{"formula": "CsCl-type AlNi", "xc": "TPSS", "V/N [Å³ per atom]": 11.8, "experimental value": "volume = 11.96 Å³/atom (diffraction)"}
{"formula": "Ir2RuSc3P3", "sg": "#38", "case": "biaxial ε∥ = -1%, (010) plane", "xc": "DFT (PBEsol)", "density of states within about 0.2 eV of the Fermi energy [states/eV per atom]": 0.511, "elastic strain energy [meV/atom]": 3.721, "⟨σ∥⟩ (tension positive) [GPa]": -3.939}
{"formula": "ZrN", "sg": "#194", "case": "biaxial ε∥ = -0.5%, (0001) plane", "xc": "CHGNet 0.3.0 (machine-learned potential)", "remark": "without LO-TO splitting", "highest optical phonon frequency at Γ [cm⁻¹]": 458}
{"formula": "Ga3TeSeS", "case": "ultrathin sheet, in-plane strain: +0.75%, biaxial", "xc": "DFT (r2SCAN)", "average electron effective mass [m_e]": 0.21}